CuCrP2S6 (P21/c): calculated and measured properties

Néel temperature. Calculations give 30 K with r2SCAN+rVV10. Experiment gives 32 K (for Cr, of the Cr moments).